Calculated properties

InS (Pnnm, No. 58) by PBEsol (remark: doubtful: it relaxed to a cell whose proportions differ from the given one's by over 8%) => volume 23.1 Å³/atom [expt.: volume 23.29 Å³/atom (diffraction)]
InAl$_2$N$_3$ (P3m1, No. 156) by LDA => volume 11.7 Å³/atom
rock salt RbI (Fm$\bar{3}$m, No. 225), at p = 1 GPa by SevenNet-l3i5 (machine-learned potential) => volume 48.2 Å³/atom [expt.: RbI (Fm-3m) at ambient pressure: volume 49.21 Å³/atom (diffraction)]
ZrTa (P$\bar{3}$m1, No. 164) by PET-OMAD-S (machine-learned potential) => volume 19.9 Å³/atom
PdPt$_3$Si$_4$ (Amm2, No. 38), [010] axis strained uniaxially by +2% by PBEsol => volume 14.3 Å³/atom
WMo$_2$TiSe$_8$ (P$\bar{6}$m2, No. 187) by PBE+D3(BJ) => volume 20.0 Å³/atom
In$_4$BAsSb$_4$ (R3m, No. 160) by vdW-DF-cx => volume 30.8 Å³/atom
In2BAs3 (Imm2) by r2SCAN => volume 22.8 Å³/atom
ordered Sn$_{0.5}$Ge$_{2.5}$N$_4$ (R$\bar{3}$m, No. 166) by PET-MAD-S 1.6 (machine-learned potential) => volume 10.5 Å³/atom
ZrTi5N6 (C2/m), +1% biaxial strain in the (001) plane by GFN1-xTB (tight binding) => volume 9.4 Å³/atom
Ag3SI (R3) by PBEsol => volume 22.1 Å³/atom [expt.: volume 23.27 Å³/atom (diffraction)]
Nb2WHfO8 (No. 47) by PBE => volume 12.2 Å³/atom
GaB$_7$N$_8$ (Imm2, No. 44) by r2SCAN+D4 => volume 9.8 Å³/atom
perovskite RbMnF$_3$, -3% biaxial strain parallel to (001) by PET-OMat-S+D3(BJ) (machine-learned potential) => volume 15.1 Å³/atom
c-BN, at p = 1.5 GPa by GFN1-xTB (tight binding) => volume 5.9 Å³/atom [expt.: BN (F-43m) at ambient pressure: volume 5.91 Å³/atom (diffraction)]
calcite CaCO$_3$ (R$\bar{3}$c, No. 167), at p = 4 GPa by PBEsol => volume 11.6 Å³/atom [expt.: CaCO3 (R-3c) at ambient pressure: volume 12.25 Å³/atom (295 K, diffraction)]